Simulation summary

crystal, space group, system, theory, calculated Eg (direct) [eV], measured
(101̄0) KAgBr₂ surface, P3̄m1, 11.0 Å film, HSE06@PBE, 3.507, -
4H-SiC, P63mc, -, HSE06, 4.400, "SiC (3C, F-43m): smallest direct gap = 6.0 eV (298 K)"
(112̄0) LuGaO₃ surface, R3c, 10.8 Å film, r2SCAN+D3(BJ), 3.381, -
(101̄0) hexagonal ZnTe surface, P6₃mc, 3.8 Å film, PBE0@PBE, 3.664, "ZnTe (P63mc): band gap = 2.3 eV (nanostructure, micro-photoluminescence of single nanowires at room temperature)"
(101̄0) Rb₂SnF₆ surface, P3̄m1, 21.4 Å film, HSE06@PBE, 7.572, -
(0001) Sc₂O₃ surface, P3̄m1, 16.6 Å film, HSE06, 5.678, "bulk Sc2O3 (bixbyite, Ia-3): band gap = 6.3 eV"
(110) Na₂BrF surface, P4/mmm, 5.6 Å film, rSCAN, 5.487, -
(001) cubic ZrOS surface, -, 5.7 Å film, PBEsol, 2.425, -
(110) zinc-blende Si₀.₅Ge₀.₅ surface, -, "11.7 Å film, hydrogen-capped", PBE0@PBE, 2.197, -
HfTiO4, P21, -, LDA, 2.473, -
ZrPI, P3m1, "sheet, 1 layer", HSE06, 2.683, -
(010) Al₂InGa₃Sb₆ surface, Cm, 6.6 Å film, LAK, 0.656, -
MgCd₂SeTe₂, P3m1, -, LDA, 0.638, -
α-cristobalite SiO₂, P4₃2₁2, -, HSE06@PBE, 7.462, "SiO2 (P42/mnm): optical gap = 8.75 eV (single crystal, 290 K, optical absorption threshold)"
AlBNSb, R3m, "(11-20) surface, 6.8 Å film", PBEsol, 0.376, -
Ga3Al2P5, R3m, "(11-20) surface, 5.8 Å film", HSE06+D3(BJ), 1.246, -
(100) orthorhombic LaScO₃ surface, Pnma, 5.8 Å film, B3LYP, 5.009, bulk LaScO3 (Pnma): band gap = 6.0 eV (onset of optical conductivity)
(010) β-NaFeO2-type MgSiN₂ surface, -, 6.5 Å film, PBE0@PBE, 5.068, "MgSiN2 (Pna21): smallest direct gap = 6.35 eV (film, optical transmittance)"
(112̄0) ordered Ba₀.₅Sr₀.₅F₂ surface, R3̄m, 8.6 Å film, HSE06@PBE, 7.449, -
(100) GaNbO₄ surface, I4̄m2, 3.8 Å film, HSE06@PBE, 5.898, -
AlSb, -, "slab model of the (112̄0) surface, about 11 Å thick", LDA, 1.294, -
(110) rock-salt PbSe surface, -, 13.1 Å film, PBE, 0.822, "bulk PbSe (rocksalt, Fm-3m): smallest direct gap = 0.29 eV (300 K)"
(112̄0) ordered InP₀.₅Sb₀.₅ surface, P3m1, 4.4 Å film, PBE, 1.641, -
BiSbTe₃, R3m, "freestanding sheet, 2 layers", HSE06@PBE, 0.721, -
ordered AlP₀.₈As₀.₂, R3m, -, PBE, 2.275, -
(001) ZnSiO₃ surface, C2/m, 11.0 Å film, PBEsol, 2.871, -
hexagonal Na₃Sb, -, -, HSE06@PBE, 1.020, "band gap = 1.1 eV (hexagonal, Na3As type, n-type)"
4H-SnSe2, P63mc, "sheet, 5 layers", HSE06@PBE, 1.227, "bulk SnSe2 (CdI2 type, P-3m1): smallest direct gap = 1.97 eV (single crystal, 77 K, allowed direct transitions, optical absorption edge)"
(110) LiZnP surface, F4̄3m, 6.1 Å film, PBE0@PBE, 2.776, -
scotlandite (PbSO₃), -, -, HSE06@PBE, 4.421, -
ordered Sn₀.₅Si₀.₅O₂, Cmmm, -, r²SCAN, 3.022, -
Mg₃H₂Cl₄, -, "slab model of the (100) surface, about 7 Å thick (on the ordered crystal's own axes)", SCAN, 5.054, -